Formula; Symmetry; Case; experimental value; Method; Remark; top zone-centre optical mode [cm-1]
t-ZrO2; -; +1.2% equibiaxial strain in (001); unstrained ZrO2 (tetragonal, P42/nmc): highest zone-centre phonon = 648 cm⁻¹ (powder, Raman spectroscopy); PBEsol; without LO-TO splitting; 633
Fe2RuPb; Fm-3m; -; -; SevenNet-l3i5 (machine-learned potential); without LO-TO splitting; 176